Computed values

monoclinic C₁₅Hf₈Sc₄Ta₄ (space group #10)
functional: r2SCAN
volume: 12.5 Å³/atom

cubic LiPZn (space group #216)
functional: r²SCAN+rVV10
density: 3.73 g/cm³
energy above competing phases: -132 meV/atom
cohesive energy: 2.93 eV/atom

tetragonal Ag₈O₂₇Ru₈ (space group #115)
functional: r²SCAN+U
remark: the magnetic order is undecided
net magnetic moment: 0.42 μB/atom

rhombohedral As₇Cs₄Cu₁₂O₃₂Rb₈Sb (space group #160), (0001) face
functional: r2SCAN
remark: may be polar
surface energy: 0.65 J/m2

orthorhombic Ca₂S₄Si (space group #62)
functional: an estimate of Ce³⁺'s light (PBEsol ΔSCF and a learned potential's force constants, scaled to measurement)
estimated energy of Ce³⁺'s 5d-4f emission: 2.42 eV

B35 CoSn
functional: r2SCAN
volume: 17.1 Å³/atom

tetragonal LiMg₉N₂₀Zr₁₀ (space group #82)
functional: r2SCAN
bulk modulus: 192 GPa

CsCa4Nb5WO20 (space group P-1)
functional: r2SCAN
density: 4.47 g/cm³
energy above competing phases: 56 meV/atom
cohesive energy: 6.41 eV/atom